DFT results

According to vdW-DF-cx, a neutral Se-on-S antisite (next to 3 V) in WVS2Se2 (P3m1) (24-atom cell) has a density of states within about 0.4 eV of the Fermi level of 0.320 states/eV per atom, a spin polarisation near the Fermi level of -15.21 %, a net spin moment of the cell of 3.039 μB and a largest spin moment on one atom of 0.697 μB.
At the PBEsol level, W_{Ta} in ScTaO4 (Cmmm, orthorhombic) (-3% biaxial strain in the (100) plane ({110} in the parent tetragonal cell), 1/4 doping) shows a lattice constant a of 6.646 Å, a lattice constant b of 6.723 Å, a lattice constant c of 3.019 Å, a mean distance from the doped site to its 6 nearest neighbours of 1.953 Å and a change in volume per atom of -0.160 %.
At the SevenNet-0 (machine-learned potential) level, ordered In0.8Ga0.2Sb0.8As0.2 (Imm2, orthorhombic) shows a volume of 33.7 Å³ per atom.
At the PBE level, the (111) surface of Pd (Fm-3m) (13.7 Å film) shows a work function of 5.26 eV. Experimentally, it has a work function of 5.67 eV ((111) face, from a review of measurements).
According to PET-OMAD-S (machine-learned potential), the (110) surface of chalcopyrite CuInSe2 (I-42d) (4.1 Å film) has a surface energy of 0.34 J/m².
According to PBE, a sheet of Sb2STe2 (remark: doubtful) has an ionization potential of 5.69 eV.
At the PBE level, Fe8CN (Fm-3m) shows a density of states within about 0.4 eV of the Fermi level of 1.077 states/eV per atom, a spin polarisation near the Fermi level of -38.91 %, a highest zone-centre vibration of the computed cell of 700.0 cm⁻¹, a largest spin moment on one atom of 2.990 μB and an energy of mixing from Fe4N and Fe4C in the Pm-3m structure of 11.68 meV/atom.
According to PET-OMat-S (machine-learned potential), GdYN2 (P4/mmm, tetragonal) has a volume of 15.1 Å³ per atom.
At the PBE+D3 level, V_{Ca}⁰ (next to 6 Cl) in a sheet of CaFCl (36-atom host supercell) shows a theoretical widest gap near the Fermi level of 5.441 eV and a theoretical gap between filled and empty levels of 0.000 eV.
At the CHGNet 0.3.0 (machine-learned potential) level, the (110) alpha-LiBi surface (18.8 Å thick layer) shows a surface energy of 0.11 J/m².
According to RPBE, the (100) W2CoB2 surface (Immm, orthorhombic) (7.9 Å thick layer) has a work function of 4.32 eV.
At the HSE06 level, the (11-20) Cd2ZnTe3 surface (P3m1, trigonal) (6.7 Å thick layer) shows an electron affinity of 3.40 eV.
At the LDA level, the (100) GeSc2SeTe3 surface (Imm2, orthorhombic) (8.6 Å thick layer) shows an ionization potential of 4.82 eV.
At the revPBE+D3(BJ) level, the (100) SrAg2As2 surface (P4/nmm, tetragonal) (4.4 Å thick layer) shows a density of states within about 0.2 eV of the Fermi level of 0.464 states/eV per atom.
According to r2SCAN, the (001) PdNiGeSi surface (P2_1, monoclinic) (16.7 Å thick layer) has a density of states within about 0.2 eV of the Fermi level of 0.386 states/eV per atom.
At the r2SCAN level, a neutral Hg vacancy in A15 Ti3Hg (Pm-3n) (32-atom cell) shows a density of states within about 0.4 eV of the Fermi level of 1.121 states/eV per atom.
According to r2SCAN, Si substituting for Al in YInScAlO6 (R3) (1 in 4) has a lattice constant a of 5.359 Å, a lattice constant c of 13.65 Å, a mean distance from the doped site to its 6 nearest neighbours of 1.826 Å and a change in volume per atom of -1.008 %.
At the LDA level, ordered Hf0.5Ti0.5N (P2/m, monoclinic) shows a density of states within about 0.4 eV of the Fermi level of 0.373 states/eV per atom.
According to HSE03, the (11-20) ZnInAlO4 surface (R3m, rhombohedral) (8.2 Å thick layer) has a theoretical smallest direct gap of 2.934 eV.
According to PBEsol, P_{C} (next to 6 Ta) in HfTa4C5 (C2/m, monoclinic) (on 1 of 15 sublattice sites) has a lattice constant a of 10.58 Å, a lattice constant b of 3.192 Å, a lattice constant c of 7.818 Å, a mean distance from the doped site to its 6 nearest neighbours of 2.421 Å and a change in volume per atom of 2.951 %.
At the PBEsol level, Sc3BiO4Se2 (Amm2, orthorhombic) shows a mean electron effective mass of 0.80 electron masses.
According to PBEsol, the (11-20) surface of GaScN2 (R3m) (6.6 Å film) has an ionization potential of 4.31 eV.
At the PBEsol level, MgCdSn2O6 (R3) shows a lattice constant a of 5.393 Å, a lattice constant c of 14.41 Å, a density of 6.452 g/cm³, a mean distance to the nearest neighbour of 2.069 Å and a mean distance from Sn to its 6 nearest neighbours of 2.089 Å.
According to PBEsol, ordered Cs0.5K0.5Cl (Cmcm, orthorhombic) has a formation energy of -1.95 eV per atom.